Experimentally, PbSb2O6 (P-31m) has a volume of 14.54 Å³/atom (diffraction). When PbSb₂O₆ (P-31m) is calculated with HSE, the mean atomic volume is 14.8 Å³/atom.
We ran GGA-PBEsol on CuHg₂AlSe₄ (I-4) and found that its mean atomic volume is 24.8 Å³/atom.
When Y₃Pd₂ (P4/mbm) is calculated with GGA-PBEsol, the mean atomic volume is 23.2 Å³/atom.
We ran r²SCAN+D3(BJ)-ATM on ScZrIn (P6₃/mmc) and found that its mean atomic volume is 22.3 Å³/atom.
We ran MACE-MPA-0 (machine-learned potential) on CoNiCu₂ (P3m1) and found that its mean atomic volume is 11.5 Å³/atom.
As measured, InBi (P4/nmm) has a volume of 29.88 Å³/atom (diffraction). We ran SevenNet-l3i5 (machine-learned potential) on InBi (P4/nmm) and found that its mean atomic volume is 31.4 Å³/atom.
We ran r²SCAN on Cu₄MnSe₄ (I-42m) and found that its mean atomic volume is 19.4 Å³/atom.
When ZrICl (Cm) is calculated with HSE06+D3(BJ), the mean atomic volume is 26.6 Å³/atom.
When Ba₃SrO₄ (Cmmm) is calculated with LDA, the mean atomic volume is 19.2 Å³/atom.
Measurements on Zr2Ni7 (C2/m) find a volume of 12.76 Å³/atom (diffraction). We ran MACE-MPA-0 (machine-learned potential) on Zr₂Ni₇ (C2/m) and found that its mean atomic volume is 13.1 Å³/atom.
We ran HSE on PbCd₂HgSe₄ (I-42m) and found that its mean atomic volume is 31.7 Å³/atom.
We ran SevenNet-0 (machine-learned potential) on Ce₄Cu₄O₄Te₃S (I4mm) and found that its mean atomic volume is 18.7 Å³/atom.
When Si₂Sb₂TeS₅ (P1) is calculated with r²SCAN+D3(BJ), the mean atomic volume is 25.0 Å³/atom.
We ran GGA-PBEsol on Sr₂CuPAs (Cmc2₁) and found that its mean atomic volume is 25.5 Å³/atom.
We ran r²SCAN on Mo₂GaC MAX phase and found that its mean atomic volume is 13.2 Å³/atom.
We ran MACE-MPA-0 (machine-learned potential) on Rh₄Ni (R-3m) and found that its mean atomic volume is 13.7 Å³/atom.
When Co₄In₃Sn₄Pb (Amm2) is calculated with SevenNet-l3i5 (machine-learned potential), the mean atomic volume is 19.1 Å³/atom.
When MgCu2Zn6 (C2/m) is calculated with GGA-PBEsol, the mean atomic volume is 13.7 Å³/atom.
We ran SevenNet-l3i5+D3(BJ) (machine-learned potential) on MgS2C2O6F6 (R-3) and found that its mean atomic volume is 13.3 Å³/atom.
When Zn₂Sn₂BiAsSb₂ (P1) is calculated with GGA-PBEsol, the mean atomic volume is 30.0 Å³/atom.
When BaAg₃In (I4mm) is calculated with MACE-MPA-0 (machine-learned potential) (remark: doubtful: it relaxed to a cell whose proportions differ from the given one's by over 8%), the mean atomic volume is 27.1 Å³/atom.
When Pb₄SnTe₅ (Immm) is calculated with SevenNet-l3i5 (machine-learned potential), the mean atomic volume is 34.9 Å³/atom.
We ran HSE on Pb₃ZnSTe₃ (Amm2) and found that its mean atomic volume is 32.4 Å³/atom.
When Hf₃Ni₂Si₂Ge₂ (Cm) is calculated with r²SCAN, the mean atomic volume is 15.4 Å³/atom.
When Ta₁₀W₈CoRu (I4/mmm) is calculated with r²SCAN+rVV10, the mean atomic volume is 16.3 Å³/atom.
We ran SOGGA11 on Cd₂ZnHg₅S₂Te₆ (Cm) and found that its mean atomic volume is 34.9 Å³/atom.
When Rb₂ZrBr₆ (Fm-3m) is calculated with HSE, the mean atomic volume is 36.1 Å³/atom.
We ran r²SCAN+D3(BJ)+SOC on ReO3-type CaZrF₆ and found that its mean atomic volume is 19.3 Å³/atom.
We ran GGA-PBEsol on V5Si (Cmmm) and found that its mean atomic volume is 12.9 Å³/atom.
We ran MACE-MPA-0 (machine-learned potential) on Sc₆HfZr (Pmm2) and found that its mean atomic volume is 23.3 Å³/atom.
When SrTl₂O₂ (R-3m) is calculated with r²SCAN+D4, the mean atomic volume is 20.9 Å³/atom.
When HfZr₇C₄N (R3m) is calculated with GGA-PBEsol, the mean atomic volume is 15.3 Å³/atom.